[DFT-PBEsol] zinc-blende ZnSe, at a pressure of 0.5 GPa: volume = 22.2 Å³/atom; vs measured: ZnSe (F-43m) at ambient pressure: volume = 22.55 Å³/atom (diffraction)
[PET-MAD-S 1.6 (machine-learned potential)] B2NP (P-4m2), +1.5% uniaxial strain along [001]: volume = 8.8 Å³/atom
[DFT-PBE] HgF2 (Fm-3m), at 3 GPa: hole mass (harmonic mean over directions) = 2.607 m_e
[DFT-PBE] CsCl-type TiOs: formation energy = -0.71 eV/atom
[DFT-PBEsol] tetragonal In₂Ni (I4/mcm): phonon-limited resistivity at 300 K = 10.2 μΩ cm
[PET-OMAD-S (machine-learned potential)] hexagonal ZrRuNb₂N₄ (P6̄m2): volume = 10.6 Å³/atom
[DFT-PBEsol] rutile germanium oxide (P4₂/mnm): mean electron effective mass = 0.23 m_e
[GW (G0W0@PBE)] CuAu-type In₀.₅Ga₀.₅P, (001)-plane biaxial strain: +2%: calculated smallest direct gap = 1.478 eV; vs measured: unstrained In0.5Ga0.5P (alloy, F-43m): band gap = 1.9 eV (295 K)
[HSE06@PBE] antifluorite Na2Se (Fm-3m), +1% biaxial strain in the (001) plane: calculated band gap = 2.87 eV
[HSE06@PBE] zinc-blende gallium(III) arsenide, at a pressure of 6 GPa: calculated smallest direct gap = 1.918 eV; vs measured: GaAs (zincblende, F-43m) at ambient pressure: band gap = 1.43 eV
[HSE06@PBE] wurtzite cadmium(II) telluride: calculated band gap = 1.50 eV; vs measured: CdTe (P63mc): band gap = 1.47 eV (film, UV-Vis absorption)
[DFT-PBE] ZnSiN2 (P3m1), -1% biaxial strain in the (10-10) plane: hole mass (harmonic mean over directions) = 0.597 m_e, energy relative to the unstrained cell = 2.489 meV/atom, mean in-plane stress, positive in tension = -3.624 GPa
[DFT-PBEsol] EuGe2-type barium silicide: resistivity times mean free path, ρλ (in the basal plane) = 18.76 10⁻¹⁶ Ω m², resistivity times mean free path, ρλ (along c) = 25.64 10⁻¹⁶ Ω m²
[DFT-PBEsol] cubic HfPtSi (F4̄3m), (111)-plane biaxial strain: +0.75%: shear modulus (Hill average) = 69.02 GPa, Young's modulus (Hill average) = 182.1 GPa, energy relative to the unstrained cell = 1.697 meV/atom, mean in-plane stress, positive in tension = 2.288 GPa, Poisson's ratio (Hill average) = 0.319
[DFT-PBEsol] Cd2STe (R3m): shear modulus (Hill average) = 15.04 GPa, Young's modulus (Hill average) = 40.91 GPa, elastic constant C11 = 73.19 GPa, elastic constant C12 = 37.11 GPa, elastic constant C13 = 34.53 GPa, elastic constant C33 = 80.20 GPa
[DFT-PBEsol] trigonal ScAl₂N₃ (P3m1), [0001] axis strained uniaxially by +3%: bulk modulus = 162 GPa
[DFT-PBE] L12 LaPd3 (Pm-3m): formation energy = -0.76 eV/atom
[PBE+D4] tetragonal BaCu₂S₂ (I4/mmm), (001)-plane biaxial strain: -1.5%: calculated smallest direct gap = 0.265 eV; vs measured: unstrained BaCu2S2 (α, Pnma): band gap = 2.3 eV
[DFT-PBEsol] TaTiNbN3 (I4mm) (remark: without LO-TO splitting): highest zone-center phonon frequency = 618 cm-1
[DFT-PBEsol] hexagonal Ta₂VN₃ (P6̄m2): elastic constant C33 = 875.5 GPa, elastic constant C44 = 248.1 GPa, Poisson's ratio (Hill average) = 0.210, longitudinal speed of sound in a polycrystal = 7.395 km/s, transverse speed of sound in a polycrystal = 4.481 km/s, elastic Debye temperature = 685.6 K
[DFT (r2SCAN)] hexagonal W₂NbC₃ (P6̄m2): bulk modulus = 355 GPa
[PET-OMAD-S (machine-learned potential)] tetragonal Hf₂NbCN₂ (I4mm): volume = 11.4 Å³/atom
[GFN1-xTB (tight binding)] Ge2SiC (P-4m2), -2% uniaxial strain along [001]: density of states within about 0.2 eV of the Fermi level = 0.086 states/eV per atom, energy relative to the unstrained cell = 2.491 meV/atom, uniaxial stress, positive in tension = -2.216 GPa
[SevenNet-0 (machine-learned potential)] Zn2SSe (P3m1), +1.6% biaxial strain in the (0001) plane, other dimensions held: lowest optical phonon at the zone centre (negative if imaginary) = 68.22 cm⁻¹
[PW91] trigonal ordered Sc₀.₅Al₀.₅N (P3m1), (0001)-plane biaxial strain: +1.6%: volume = 12.7 Å³/atom
[DFT (LDA)] fluorite cadmium(II) fluoride, (001)-plane biaxial strain: +2.4% (remark: doubtful): hole mass (harmonic mean over directions) = 2.630 m_e
[DFT-PBEsol] tetragonal GaAl₂P₃ (I4̄m2), [001] axis strained uniaxially by -0.8%: lowest optical phonon at the zone centre (negative if imaginary) = 105.2 cm⁻¹, mean lattice thermal conductivity at 300 K = 38.72 W/(m K), lattice thermal conductivity across the c axis at 300 K = 43.29 W/(m K), mean lattice thermal conductivity at 300 K with a single isotope of each element = 39.50 W/(m K)
[GFN1-xTB (tight binding)] cubic Pt (platinum) (Fm3̄m), (001)-plane biaxial strain: +1.2%: volume = 17.3 Å³/atom; vs measured: unstrained Pt (Fm-3m): volume = 15.09 Å³/atom (diffraction)
[DFT (r2SCAN)] TaHfC2 (P-3m1), on the lattice of TaNbC2: density of states within about 0.2 eV of the Fermi level = 0.255 states/eV per atom, mean Fermi velocity = 6.630 10⁵ m/s
[MACE-MPA-0 (machine-learned potential)] hexagonal Be (beryllium) (P6₃/mmc), at a pressure of 5 GPa: volume = 7.5 Å³/atom; vs measured: Be (P63/mmc) at ambient pressure: volume = 8.11 Å³/atom (diffraction)
[DFT-PBE] cubic YB₆ (yttrium hexaboride) (Pm3̄m), (001)-plane biaxial strain: +1.5%: density of states within about 0.2 eV of the Fermi level = 0.127 states/eV per atom
[DFT (r2SCAN)] tetragonal TiTaC₂ (P4/mmm), at the lattice parameters of ZrTaC₂: phonon-limited resistivity at 300 K = 34.1 μΩ cm